Simulation summary

NbP (P-6m2) by SCAN (remark: doubtful: it includes the strain energy of another functional's geometry) -> formation energy per atom -1.1 eV/atom
InGaO3 (R-3c) by HSE06@PBE -> calculated direct band gap 2.675 eV; vs measured: InGaO3 (β-Ga2O3 type, C2/m): band gap 3.3 eV (approximate)
Si-XII by EDIP (force field) (remark: doubtful: it relaxed to a cell whose proportions differ from the given one's by over 8%) -> bulk modulus B 101 GPa; vs measured: bulk modulus 108 GPa (Si-XII (r8), pressure derivative fixed at 5, compression)
Mn3Al (I4/mmm) by GGA-PBEsol -> mean density of states in a window of roughly ±0.2 eV centred on EF 0.953 states/eV per atom, average band velocity magnitude at EF 2.581 10⁵ m/s, spin polarization around the Fermi energy -48.45 %, largest on-site spin moment 2.451 Bohr magnetons
Rb2Pd3S4 (Fddd) by HSE06 -> calculated band gap 2.5 eV
ordered Cd0.5Zn0.5Te (P3m1), (0001) plane strained biaxially by -1.5% by PET-OMAD-S (machine-learned potential) -> V/N 30 Å³ per atom
FeNiO2 (Fd-3m) by GGA-PBEsol (remark: not the ground state) -> total magnetic moment per atom 1.5 Bohr magnetons per atom
CoCrO4 (Cmcm) by GGA-PBE (remark: doubtful) -> V/N 12 Å³ per atom; vs measured: volume 11.92 Å³/atom (diffraction)
MnFePtNi (Pmmm), +0.8% uniaxial strain along [100] by GGA-PBE -> V/N 13 Å³ per atom
AuIn3 (I4/mmm) by GGA-PBEsol -> mean density of states in a window of roughly ±0.2 eV centred on EF 0.454 states/eV per atom, average band velocity magnitude at EF 12.59 10⁵ m/s
RbThCuS3 (Cmcm) by SevenNet-0 (machine-learned potential) (remark: without LO-TO splitting) -> highest phonon wavenumber at q = 0 (without LO–TO splitting) 308 cm-1
FeCl2, two-dimensional (2D) nanosheet by AM05 -> mean density of states in a window of roughly ±0.2 eV centred on EF 0.804 states/eV per atom, spin polarization around the Fermi energy -100 %, mean in-plane stiffness (2D Young's modulus) 40.20 N/m, largest on-site spin moment 3.549 Bohr magnetons